Computed values

Crystal  Symmetry  measured  Method  Remark  Volume per atom [Å3/atom]
double perovskite LiLa2SbO6  -  volume = 12.81 Å³/atom (diffraction)  r2SCAN meta-GGA  -  12.9
orthorhombic MgZrRh  Pnma  -  r2SCAN meta-GGA  -  18.2
monoclinic Zn6S5Se  C2  -  DFT (PBEsol)  -  19.7
tetragonal HfAuIn  I4/mmm  -  PET-OMat-S (machine-learned potential)  -  22.3
triclinic Ti13Ni2  P-1  -  r2SCAN meta-GGA  -  16.2
orthorhombic VNiGe  Pnma  -  DFT (PBEsol)  -  12.6
monoclinic La2Cu7AgSi4  Cm  -  DFT (PBEsol)  -  15.7
orthorhombic Ti2HfIr2CoAlGa  I212121  -  DFT (PBEsol)  -  14.6
tetragonal Mg3SnSe4  I-42m  -  PET-OMAD-S (machine-learned potential)  -  28.7
fergusonite gadolinium niobate  -  -  SevenNet-0 (machine-learned potential)  -  13.1
hexagonal MgYCu  P-62m  -  DFT-LDA  -  20.0
orthorhombic Cs2Au4AsP  Amm2  -  HSE06 hybrid DFT  -  33.5
hexagonal CoV  P63/mmc  -  r2SCAN meta-GGA  doubtful  11.7
tetragonal Pt4PdZn5  P4/mmm  -  MACE-MPA-0 (machine-learned potential)  -  14.6
tetragonal LaCu2P2  I4/mmm  -  DFT (PBEsol)  -  16.3
monoclinic Mg2CdHgSe4  Cm  -  HSE06 hybrid DFT  -  27.7